According to PBE0, H2CuSe2O6 (P21/c) (remark: not the ground state; doubtful) has a theoretical widest DOS gap near the Fermi level E_F of 4.396 eV.
At the TPSSh level, Sn(Si) in Sr2SiO4 (Fddd, No. 70) (1 of 6 replaced) shows a theoretical widest DOS gap near the Fermi level E_F of 4.532 eV and a theoretical electronic gap between occupied and empty levels of 4.532 eV.
According to r²SCAN, N(P) (site 3 of 4) in Al5Ga2P4As3 (R3m, No. 160) (1 of 16 replaced) has a theoretical widest DOS gap near the Fermi level E_F of 0.816 eV and a theoretical electronic gap between occupied and empty levels of 0.816 eV.
At the HSE level, S(O) (site 2 of 3) in NaGeSbO5 (C2/c, No. 15) (1 of 20 replaced) shows a theoretical widest DOS gap near the Fermi level E_F of 3.167 eV and a theoretical electronic gap between occupied and empty levels of 3.167 eV.
According to HSE, Co substituting for Li in NaLiZnO2 (C2/m) (1 in 6) (remark: doubtful) has a theoretical widest DOS gap near the Fermi level E_F of 0.847 eV.
At the MS1 level, Ge substituting for As (site 2 of 3) in Al7As5Sb2 (Imm2) (10% Ge) shows a theoretical widest DOS gap near the Fermi level E_F of 1.089 eV and a theoretical electronic gap between occupied and empty levels of 0.000 eV.
According to DD-RSH-CAM, Se(S) (site 3 of 6) in Zn3Cd2MgS6 (P3m1, No. 156) (1 of 24 replaced) has a theoretical widest DOS gap near the Fermi level E_F of 2.953 eV and a theoretical electronic gap between occupied and empty levels of 2.953 eV.
According to HSE, Cl(Se) (site 1 of 4) in Pb7S3Se4 (Cm, No. 8) (1 of 12 replaced) has a theoretical widest DOS gap near the Fermi level E_F of 0.813 eV and a theoretical electronic gap between occupied and empty levels of 0.000 eV.
According to DD-RSH-CAM, a neutral Rh interstitial in BaRhO6I (P312) (27-atom cell) has a theoretical widest DOS gap near the Fermi level E_F of 2.687 eV, a theoretical electronic gap between occupied and empty levels of 2.687 eV, a net spin magnetisation per cell of 1 μ_B and a largest local magnetic moment (spin contribution) of 0.589 μ_B.
At the HSE level, HgCdSTe (Pm, No. 6) shows a theoretical widest DOS gap near the Fermi level E_F of 0.473 eV and a theoretical electronic gap between occupied and empty levels of 0.473 eV.
At the r²SCAN level, Zn(i)^0 in Zn5Se4Te (Imm2, No. 44) (supercell of 30 atoms) shows a theoretical widest DOS gap near the Fermi level E_F of 0.947 eV and a theoretical electronic gap between occupied and empty levels of 0.537 eV.
At the r2SCANh level, Na(Ba) in Ruddlesden-Popper SnBa2O4 (I4/mmm, No. 139) (1 of 10 replaced) shows a theoretical widest DOS gap near the Fermi level E_F of 4.056 eV, a theoretical electronic gap between occupied and empty levels of 0.000 eV, a net spin magnetisation per cell of 1 μ_B and a largest local magnetic moment (spin contribution) of 0.168 μ_B.
At the HSE level, Ga(i)^0 in Al3Ga3As4Sb2 (Pmm2, No. 25) (supercell of 24 atoms) shows a theoretical widest DOS gap near the Fermi level E_F of 0.800 eV and a theoretical electronic gap between occupied and empty levels of 0.000 eV.
At the r²SCAN level, Au(Y) (site 4 of 4) in Y4Ba3O9 (R3, No. 146) (Au doping level: 6.25%) shows a theoretical widest DOS gap near the Fermi level E_F of 1.507 eV and a theoretical electronic gap between occupied and empty levels of 1.181 eV. When undoped Y4Ba3O9 (R3) is measured, the band gap is 5.59 eV (powder, diffuse reflectance).
According to r2SCAN+rVV10+SOC, Sn5Ni5Ta4 (I-4, No. 82) has a theoretical widest DOS gap near the Fermi level E_F of 0.611 eV and a theoretical electronic gap between occupied and empty levels of 0.611 eV.
According to HSE, Cd(Pb)^0 (site 2 of 3) in Cd3Pb3S5Se (P1, No. 1) (supercell of 24 atoms) has a theoretical widest DOS gap near the Fermi level E_F of 1.662 eV and a theoretical electronic gap between occupied and empty levels of 1.662 eV.
At the PBE0 level, P substituting for Se in MgAl2Se4 (I-42m) (1 in 20) (remark: doubtful) shows a theoretical widest DOS gap near the Fermi level E_F of 2.487 eV.
According to PBE0, V(Mg)^0 in Zn2CdMgO4 (I-4, No. 82) (supercell of 32 atoms) has a theoretical widest DOS gap near the Fermi level E_F of 2.330 eV, a theoretical electronic gap between occupied and empty levels of 2.330 eV, a net spin magnetisation per cell of 2 μ_B and a largest local magnetic moment (spin contribution) of 0.431 μ_B.
According to evGW0@r2SCAN, V(Se)^0 (next to 2 Cd and 2 Zn) in ZnHgCd2Se4 (Amm2, No. 38) (supercell of 32 atoms) has a theoretical widest DOS gap near the Fermi level E_F of 1.294 eV and a theoretical electronic gap between occupied and empty levels of 1.294 eV.
According to HSE, Se(Cl) in UNaCs2Cl6 (Fm-3m, No. 225) (Se doping level: 16.7%) (remark: doubtful) has a theoretical widest DOS gap near the Fermi level E_F of 3.026 eV.
At the GGA-PBEsol level, UCs2O2Cl4 (C2/m, No. 12) shows a theoretical widest DOS gap near the Fermi level E_F of 2.362 eV and a theoretical electronic gap between occupied and empty levels of 2.362 eV.
At the HSE level, C(O) in Ru2SrO6 (P-31m, No. 162) (C doping level: 16.7%) shows a theoretical widest DOS gap near the Fermi level E_F of 0.466 eV. Measurements on undoped Ru2SrO6 (P-31m) find a band gap of 0.4 eV (single crystal, 10 K, Ru L3 RIXS).
At the HSE level, a 2D sheet of TiZrHf3Se10 shows a theoretical widest DOS gap near the Fermi level E_F of 0.961 eV and a theoretical electronic gap between occupied and empty levels of 0.961 eV.
At the DD-r2SCANH level, Pt(Se) in β-GaSe (1 of 16 replaced) shows a theoretical widest DOS gap near the Fermi level E_F of 1.601 eV and a theoretical electronic gap between occupied and empty levels of 1.601 eV. When undoped GaSe (hexagonal, P63/mmc) is measured, the band gap is 2.09 eV.